Q: What does LDA give for In₂GaAsSb₂ in P-4m2 (at 6 GPa)?
A: The volume is 27 Å³/atom.

Q: What does AM05 give for Ti2Ru3IrAl2 in I-4m2?
A: The volume is 14 Å³/atom.

Task: estimate the r2SCAN-L result for V₄C₃ (vanadium carbide) in C2/m.
Answer: volume 10 Å³/atom

Q: What does MS0 give for CaCdHf₂O₆ (calcium cadmium hafnium oxide) in Imm2?
A: The volume is 13 Å³/atom.

Task: estimate the PBEsol result for the Ag-In-Sn compound AgInSn in P6₃mc.
Answer: volume 24 Å³/atom

Q: What does PBEsol give for Ta₆C₅ (tantalum carbide) in C2/m (-2% biaxial strain in the (001) plane)?
A: The volume is 12 Å³/atom.

Task: estimate the PET-OMat-S (machine-learned potential) result for the Mo-Pt compound MoPt₄ in I4/m (+1% biaxial strain in the (001) plane).
Answer: volume 16 Å³/atom

Q: What does MACE-MPA-0 (machine-learned potential) give for LiBa2RuO6 in Fm-3m?
A: The volume is 14 Å³/atom.

Q: What does optB86b-vdW give for L12 Au₃Ni?
A: The volume is 16 Å³/atom.

Task: estimate the HSE06 result for InGa₃AlN₅ (indium gallium aluminum nitride) in R3m (+1.6% biaxial strain in the (0001) plane).
Answer: volume 12 Å³/atom

Q: What does r2SCAN give for MgPb3S2Se2 in R3m?
A: The volume is 26 Å³/atom.

Q: What does rVV10 give for V₂SnPtS₈ (vanadium tin platinum sulfide) in P3m1?
A: The volume is 20 Å³/atom.

Task: estimate the r2SCAN+D3(BJ) result for HfSn₂Se₆ (hafnium tin selenide) in C2/m.
Answer: volume 26 Å³/atom

Task: estimate the HSE06 result for Sn₂Pb₃Se₆ (tin lead selenide) in C2.
Answer: volume 30 Å³/atom

Task: estimate the EAM (force field) result for the Pt-Ag-Au compound Pt₂AgAu₅ in I4/mmm (-1% uniaxial strain along [110]).
Answer: volume 16 Å³/atom

Q: What does PBEsol give for SrMg₂N₂ (strontium magnesium nitride) in P-3m1 (-1.5% uniaxial strain along [1-100])?
A: The volume is 14 Å³/atom.

Task: estimate the HSE12s result for ZrRh₃B (zirconium rhodium boride) in Pm-3m.
Answer: volume 14 Å³/atom

Q: What does r2SCAN give for the Ca-La-Co-Ni compound Ca₂La₄CoNi₃ in Cm (+2% biaxial strain in the (001) plane)?
A: The volume is 27 Å³/atom.

Task: estimate the SCAN+rVV10 result for the Nb-Mo compound NbMo in Cmmm.
Answer: volume 16 Å³/atom

Q: What does OFR2 give for the Mg-Sc-Sn compound MgSc₂Sn in P4/mmm?
A: The volume is 22 Å³/atom.

Q: What does PBEsol give for LiBa₄CuC₂O₁₀ in I-42m (-0.75% uniaxial strain along [100])?
A: The volume is 14 Å³/atom.

Experimentally, Cu3SbSe4 (I-42m) has a volume of 22.59 Å³/atom (diffraction).
Task: estimate the PBEsol result for permingeatite (Cu₃SbSe₄).
Answer: volume 22 Å³/atom

Task: estimate the r2SCAN+SOC result for CaCuAs (calcium copper arsenide) in P4/nmm.
Answer: volume 19 Å³/atom

Q: What does r2SCAN give for CuZnAlSe₃ (copper zinc aluminum selenide) in Cm?
A: The volume is 22 Å³/atom.